DFT results

Zn substituting for Al in GaAlPSb (R3m) (1 in 7) was studied in LDA (remark: doubtful: it includes the strain energy of another functional's geometry), where its substitutional energy equals 0.28 eV.
CoC2N2S2 (C2/m) was studied in rev-vdW-DF2, where its maximum local spin moment equals 0.773 μ_B. As measured, it has an ordered moment of 3.02 μB (for Co, at 1.5 K, by neutron diffraction, on a powder).
a (11-20)-oriented AlGaNAs surface (P3m1) (t_film = 5.4 Å) was studied in PBE, where its mean nearest-neighbour (NN) spacing equals 2.015 angstrom, its vertical distance between the film's topmost and bottommost nuclei equals 4.572 angstrom and its minimum atomic pair distance r_min equals 1.815 angstrom.
Within HSE06, a thin film exposing the (110) face of cesium hexabromoplatinate(IV) (around 8 Å in thickness) is found to have a calculated band gap of 2.76 eV.
Within PBEsol, a (001)-oriented tellurium surface (Pm-3m) (t_film = 9.6 Å) is found to have a calculated band gap of 0.00 eV. In the lab, bulk Te (hexagonal) shows a band gap of 0.32 eV (300 K, direct).
Within PBE, S substituting for B (site 1 of 2) in FeNiB2 (Pmc21) (25% S) is found to have an avg. dopant–NN distance (2 neighbors) of 2.010 angstrom and a relative variation of the volume per atom of 25.14 %.
Within PBEsol, the (001) facet of potassium iron chloride (KFeCl3) (Pnma) (t_film = 14.2 Å) is found to have a surface energy σ of 0.25 J m-2.
The (110) surface of Ni2AlSb (Pmm2) (9.6 Å film) was studied in PBE, where its electronic DOS in a window of about ±0.2 eV centered on the Fermi energy equals 0.457 states/eV per atom.
Within PET-MAD-S 1.6 (machine-learned potential), neutral C in an interstitial position in hafnium zirconium titanium nitride (HfZrTiN3) (P3m1) (pure-element reservoirs, 24-atom supercell) is found to have an energy of formation of 4.03 eV.
Within MS2, a (010)-oriented B4N3P surface (Cm) (t_film = 4.1 Å) (remark: doubtful: it includes the strain energy of another functional's geometry) is found to have a surface energy σ of 1.07 J m-2.
GaB3As4 (P-43m) was studied in PBE, where its effective mass of electrons equals 0.26 m_e.
MgAl intermetallic (Fd-3m) was studied in PBEsol, where its enthalpy of formation equals 0.04 eV atom⁻¹.
P replacing Ge in SnSiGe2 (P-4m2) (substituted fraction x = 1/16) was studied in PBEsol, where its substitutional energy equals 0.28 eV.
A neutral In antisite on the P site (next to 3 Al and 1 In) in indium aluminum phosphide (InAl2P3) (P3m1) (cell size N_atoms = 24) was studied in PBEsol+D3(BJ), where its calculated highest occupied to lowest unoccupied eigenvalue gap equals 0.000 eV.
The neutral N self-interstitial in Ta6C2N (P312) (pure-element reservoirs, 27-atom supercell) was studied in PBE, where its energy of formation equals -0.41 eV.
P replacing O (site 1 of 2) in SnSiO4 (C2221) (P doping level: 12.5%) was studied in r2SCAN+rVV10, where its total spin moment per cell equals 1 μ_B and its maximum local spin moment equals 0.381 μ_B.
Within PBE, the (001) surface of HfTiO4 (C2/m) (6.5 Å film) is found to have a calculated band gap of 3.87 eV. Measurements on HfTiO4 (orthorhombic, Pbcn) find an optical gap of 3.42 eV (film, annealed, indirect allowed transition, XPS Hf:Ti 0.38:0.62, optical absorption).
Within LDA, tungsten molybdenum silicide (WMoSi4) (Pmmn) is found to have an electronic DOS in a window of about ±0.4 eV centered on the Fermi energy of 0.130 states/eV per atom.
Within PBEsol, the neutral Hf vacancy in hafnium zirconium titanium oxide (Hf2ZrTiO8) (I-42m) (pure-element reservoirs, 24-atom supercell) is found to have an energy of formation of 15.39 eV.
Si replacing Ga in gallium aluminum arsenide (GaAl2As3) (P3m1) (Si doping level: 25%) was studied in r2SCAN, where its a-axis length equals 4.021 angstrom, its cell parameter along the c axis equals 9.753 angstrom, its avg. dopant–NN distance (4 neighbors) equals 2.402 angstrom and its relative variation of the volume per atom equals -0.291 %.
InGaS2 (R3m) was studied in PBE+D3(BJ), where its average volume per atom equals 23.7 Å^3/atom.
Within PBE, BiTlSSe (C2/m) is found to have an a-axis length of 15.26 angstrom, a unit-cell parameter b of 4.229 angstrom, a cell parameter along the c axis of 7.308 angstrom, a mass per unit volume of 7.476 g/cm³, a mean nearest-neighbour (NN) spacing of 2.982 angstrom and a conventional-cell β of 98.96 degrees.
The neutral Te vacancy in wurtzite magnesium telluride (36-atom supercell at -0.5% (0001) epitaxial strain) was studied in LDA, where its calculated maximum bandgap in the neighbourhood of the Fermi energy equals 1.526 eV and its calculated highest occupied to lowest unoccupied eigenvalue gap equals 1.526 eV. Measurements on undoped MgTe (β, wurtzite, P63mc) find a band gap of 3.49 eV (direct).
Within r2SCAN+rVV10, Bi4Sb2Te9 (C2/m) (remark: doubtful: it includes the strain energy of another functional's geometry) is found to have an enthalpy of formation of -0.22 eV atom⁻¹.
H replacing O (site 3 of 3) in thallium(I) metavanadate (Pbcm) (substituted fraction x = 1/24) was studied in PBEsol, where its substitutional energy equals 3.86 eV.
Within PBEsol, the (110) facet of FePtNi2 intermetallic (Pmmm) (t_film = 4.2 Å) is found to have a net magnetization of 1.19 Bohr magnetons per atom.
Within PBE, a (11-20)-oriented AlInPAs surface (R3m) (t_film = 4.1 Å) is found to have a mean nearest-neighbour (NN) spacing of 2.409 angstrom, a vertical distance between the film's topmost and bottommost nuclei of 2.905 angstrom and a minimum atomic pair distance r_min of 2.309 angstrom.
Within LDA, a (100)-oriented zirconium titanate surface (I-4m2) (t_film = 5.8 Å) is found to have a conduction band minimum below the vacuum level of 4.37 eV.
The (010) facet of aluminum gallium antimonide (Al5GaSb6) (Cm) (t_film = 6.6 Å) was studied in vdW-DF2, where its ionization energy equals 4.84 eV.
Within PBE, the (110) facet of lithium calcium silicide (Li2CaSi) (P4/mmm) (t_film = 5.0 Å) is found to have a mean nearest-neighbour (NN) spacing of 2.703 angstrom, a vertical distance between the film's topmost and bottommost nuclei of 2.879 angstrom and a minimum atomic pair distance r_min of 2.548 angstrom.
Within PBEsol, a neutral Ni antisite on the Co site in Ru2CoNiAl4 intermetallic (R-3m) (pure-element reservoirs, 32-atom supercell) is found to have an energy of formation of -0.16 eV.
Within PBE, a neutral Si vacancy in Si2GeO6 (C2) (36-atom cell) is found to have a total spin moment per cell of 4 μ_B and a maximum local spin moment of 0.808 μ_B.